Calculated properties

PBE run on tetragonal Nb₂TaTiN₄ (space group P4/mmm, no. 123), at a pressure of 4.5 GPa finished: V/N = 10 A^3/atom
PBE run on B2 ZnTi (space group Pm3̄m, no. 221), starting from the CsCl-type structure finished: E_f = -0.2 eV/atom
PET-MAD-S 1.6 (machine-learned potential) run on tetragonal Fe₂CrHf (space group P4/mmm, no. 123) finished: lowest optical-branch frequency at the BZ center (negative for an imaginary mode) = 91.96 1/cm
PBEsol run on orthorhombic GaScYN₃ (space group Cmmm, no. 65) finished: crystallographic density D_x = 5.705 g cm⁻³, avg. NN distance r_NN = 2.162 Å, lattice parameter a = 4.618 Å, b lattice parameter = 13.44 Å, cell length c = 4.607 Å, average distance from the Ga site to its 6 nearest neighbors = 2.257 Å
rigid-ion Morse (force field) run on theta-Al₂O₃ (space group C2/m, no. 12), +2% isotropic strain within the (001) plane finished: strain energy per atom = 7.991 meV atom⁻¹, average of the two in-plane principal stresses (tension taken as positive) = 7.248 GPa
SCAN run on rhombohedral Al4C3 (space group R-3m) finished: V/N = 11 A^3/atom; vs measured: volume 11.42 Å³/atom (diffraction)
PBE run on La2FeScO6 (space group P4/mmm) (remark: doubtful) finished: largest single-site spin moment (m_max) = 2.104 μB
PBE+D3(BJ) run on orthorhombic SbBr₄ (space group Cmmm, no. 65), with the lattice vectors of SbI₄ finished: N(E) within ~0.4 eV of E_F = 0.629 states/eV per atom
PBE run on CrSb (space group F-43m), at 10 GPa finished: V/N = 25 A^3/atom; vs measured: CrSb (P63/mmc) at ambient pressure: volume 19.88 Å³/atom (diffraction)
r2SCAN run on tetragonal RuHfBa₂O₆ (space group P4/mmm, no. 123), +0.8% isotropic strain within the (001) plane (remark: not the ground state) finished: lattice parameter a = 4.127 Å, cell length c = 8.131 Å, crystallographic density D_x = 7.797 g cm⁻³, avg. NN distance r_NN = 2.198 Å, shortest Ba nearest-neighbour distance = 2.848 Å, first-shell Ba bond distance (max.) = 2.946 Å
PBEsol run on monoclinic Bi₂Sb (space group C2/m, no. 12), uniaxial strain ε = +2% along [001] finished: V/N = 33 A^3/atom
LDA run on triclinic In₃As₂Sb (space group P1, no. 1), +0.75% isotropic strain within the (010) plane finished: strain energy per atom = 1.105 meV atom⁻¹, average of the two in-plane principal stresses (tension taken as positive) = 0.786 GPa